First-principles data

compound  space group  theory  mean atomic volume [A^3/atom]  observed
ScCo2P2 (scandium cobalt phosphide)  P-3m1, no. 164  r²SCAN  13.9  -
Mn4NiPd5  C2/m  r²SCAN  14.3  -
cubic Li3Sb  -  r²SCAN  17.5  volume 17.75 Å³/atom (diffraction)
Sr4Zn intermetallic  I4/m, no. 87  r²SCAN  44.7  -
Ca2Au2Bi intermetallic  P4/mbm, no. 127  r2SCAN+rVV10  24.6  -
CaCo5P3 (calcium cobalt phosphide)  Cmcm, no. 63  r²SCAN  12.7  -
FeAl2 intermetallic  Cmcm, no. 63  r²SCAN  13.2  -
Ca2Au3InGa4 intermetallic  P-4m2, no. 115  r²SCAN  20.8  -